Calculated properties

YAgSe2 (space group C2/m), -0.5% (010) biaxial strain / DFT (LDA) / volume 24.1 Å³/atom
Sr2Ge (space group Fm-3m) / OFR2 / volume 36.1 Å³/atom; vs lab value: Sr2Ge (Pnma): volume = 33.67 Å³/atom (diffraction)
ZnRuGa (space group Cmcm) / DFT-HSE06 / volume 14.0 Å³/atom
KSc2NbO6 (space group C2/m) / DFT-r2SCAN / volume 12.6 Å³/atom
Al2GaP3 (space group P3m1) / DFT-r2SCAN / volume 20.4 Å³/atom
H2Pb2Se2BrCl (space group Cm) / rVV10 / volume 25.5 Å³/atom
V2MoRu (space group Fm-3m) / r²SCAN+SOC / volume 13.8 Å³/atom
KRbI2O6 (space group Pm) / DFT-PBEsol / volume 17.5 Å³/atom
K2SCl4 (space group I4/mmm) / DFT-PBEsol / volume 28.7 Å³/atom
CoPt4Ni (space group P4/mmm), uniaxial strain ε = +2.25% along [100] / MACE-MPA-0 (machine-learned potential) / volume 14.4 Å³/atom
LaPt2Si2 (space group I4/mmm) / DFT-HSE06 / volume 18.2 Å³/atom
Ba2ZnAsP (space group Ima2) / MS1 / volume 29.9 Å³/atom
SrAu3Ga2 (space group P6/mmm) / SCAN / volume 20.0 Å³/atom
Sn5S3Se2 (space group R-3m) / DFT-PBEsol / volume 24.7 Å³/atom
GeS2 (space group P4_2/nmc) / r²SCAN+rVV10 / volume 22.1 Å³/atom; vs lab value: GeS2 (I-42d): volume = 22.88 Å³/atom (diffraction)
Rb2Ga2SiGe (space group P-6m2), +2% biaxial strain in the (0001) plane / MACE-MPA-0 (machine-learned potential) / volume 30.8 Å³/atom